Calculated properties

Task: estimate the r²SCAN result for Heusler Cu2TiIn (#225).
Answer: shear modulus 53 GPa and Young's modulus 141 GPa

Task: estimate the r²SCAN result for a cubic Ta2CrRe(110) slab (#225) (non-spin-polarized).
Answer: surface energy 3.26 J/m²

Task: estimate the r2SCAN+rVV10 result for a zinc blende cadmium sulphide(331) slab.
Answer: surface energy 0.72 J/m²

Q: What does r²SCAN give for tetragonal Ni4FeS4 (#121)?
A: The density is 5.17 g/cm³, the energy above competing phases is 56 meV/atom, the cohesive energy is 4.31 eV/atom and the states at Fermi level is 0.60 per eV per atom.

Task: estimate the r²SCAN result for monoclinic AgPd2F5 (#12).
Answer: calculated band gap 0.71 eV

Q: What does r²SCAN give for tetragonal Ba4ZrO6 (#139)?
A: The calculated band gap is 2.84 eV.

Task: estimate the r²SCAN result for Zn16Hf7WO32 (C2/m).
Answer: energy of formation -2.39 eV per atom

As measured, Sr2CuF6 (Cmce) has a volume of 14.88 Å³/atom (diffraction).
Q: What does r2SCAN+U+rVV10 give for Sr2CuF6 (Cmce)?
A: The volume is 14.7 Å³ per atom.